First-principles data

r2SCAN+rVV10, calibrated run on beta-antimony(III) bromide finished: ¹²¹Sb isomer shift = -6.02 mm/s
anisotropic Eliashberg theory in PBEsol run on sudovikovite (platinum(IV) selenide) finished: T_c obtained by solving the anisotropic Eliashberg equations = 0.0 K
r2SCAN+rVV10 run on RbNbWO6 (Imma) finished: formation energy from the elements = -2.6 eV per atom
r2SCAN+rVV10 run on LiSrP (P63/mmc) finished: formation energy from the elements = -1.2 eV per atom
r2SCAN run on Na3RhSi (P4/mmm) finished: cell volume per atom = 27 Å³ per atom
PBEsol run on Hf2GaSb3 (P-4m2) finished: total magnetic moment per atom = 0.0 μ_B/atom
r2SCAN run on LiLaBe4C4 (P4/mmm) finished: cell volume per atom = 9 Å³ per atom
a constant relaxation time in r2SCAN with spin-orbit coupling run on Ag2YBiS4 (R-3m), temperature: 300, doping: 20 finished: constant-relaxation-time thermoelectric power for 10²⁰ electrons/cm³ at 300 K = -48 μV/K, Seebeck coefficient at 300 K and a hole concentration of 10²⁰ cm⁻³ in the constant relaxation time approximation = 296 μV/K
r2SCAN+rVV10 run on CsBTeS (C2/m) finished: ε_s = 6
r2SCAN run on Ca3Y6Cu5Si5 (Amm2) finished: formation energy from the elements = -0.5 eV per atom
r2SCAN run on Ag2HgI2Br2 (C2) finished: total magnetic moment per atom = 0.0 μ_B/atom
r2SCAN+D4 run on Ag3AuI4 (P-42m) finished: cell volume per atom = 31 Å³ per atom
r2SCAN run on LiBF4 (I-4) finished: computed VBM–CBM gap = 9.2 eV
r2SCAN+U run on 3R-copper(I) ferrite finished: cell volume per atom = 11 Å³ per atom; vs experiment: volume = 11.41 Å³/atom (diffraction)
r2SCAN run on ordered Sr0.5Ca0.5S (R-3m) finished: total magnetic moment per atom = 0.0 μ_B/atom
r2SCAN run on MgSc2O4 (R3m) finished: ε_s = 13
r2SCAN+rVV10 run on Pb2Bi2SiO4(PO4)2 (I212121) finished: cell volume per atom = 15 Å³ per atom
r2SCAN+D4 run on L-antimony(III) oxide fluoride finished: formation energy from the elements = -1.9 eV per atom
GW (G0W0 from r2SCAN) run on HgZn2S3 (Imm2) finished: computed VBM–CBM gap = 2.2 eV
r2SCANh run on Ca2MnZnSb2F2 (P-4m2) finished: band gap calculated with the r2SCANh hybrid functional = 1.39 eV, offset of the lowest direct bandgap above the fundamental bandgap with the r2SCANh hybrid functional = 0.59 eV
r2SCAN+rVV10 run on KTa2O5 (Cmmm) finished: minimum plasma energy over polarizations = 2.95 eV, solar-weighted absorptance of a planar surface = 56 %, plasmonic figure of merit −ε′/ε″ at 633 nm = 0.00, reflectivity R(λ = 633 nm) = 37 %
r2SCAN run on MoZn9 (P-3m1) finished: fully quasi-harmonic mean linear thermal expansivity at T = 300 K computed with r2SCAN = 20.2 10⁻⁶/K, fraction of the positive thermal expansion cancelled by negative-Grüneisen phonons at 300 K (r2SCAN) = 0.0 %
r2SCAN run on BaSm2NiO5 (Immm) finished: formation energy from the elements = -3.0 eV per atom
PBEsol run on Cs4PtAu3 (C2/m) finished: cell volume per atom = 37 Å³ per atom
r2SCAN run on half-Heusler ZrCoBi finished: mass density = 10.09 g/cc, E_hull (compound itself excluded from the hull) = -94 meV atom⁻¹, cohesive energy = 4.65 eV per atom
r2SCAN run on PdZr3S6 (P31m) finished: mass density = 4.36 g/cc, E_hull (compound itself excluded from the hull) = -1 meV atom⁻¹, cohesive energy = 5.51 eV per atom
r2SCAN run on ZnAlSbTe (R3m) finished: mass density = 4.88 g/cc, cohesive energy = 2.88 eV per atom
HSE06 run on aurous iodide (I41/amd) finished: computed minimum direct band gap = 3.11 eV
r2SCAN run on LaAu2ThN2 (P4mm) finished: computed VBM–CBM gap = 0.0 eV
derived from a calculation of effective masses (r2SCAN on HSE06+D3's structure, without spin-orbit coupling) run on LaIn2I5 (Amm2) finished: average in-plane hole effective mass = 0.32 m₀
r2SCAN+rVV10 run on Ti2GaN (P63/mmc) finished: total magnetic moment per atom = 0.0 μ_B/atom
r2SCAN run on Zn2InSbO6 (R3) finished: total magnetic moment per atom = 0.0 μ_B/atom